How well do first-principles methods describe C6H4KN3O3S (P212121)?

Volume. Calculations give 11.17 Å³/atom with r2SCAN+rVV10. Measurements give 11.60 Å³/atom (193 K, diffraction).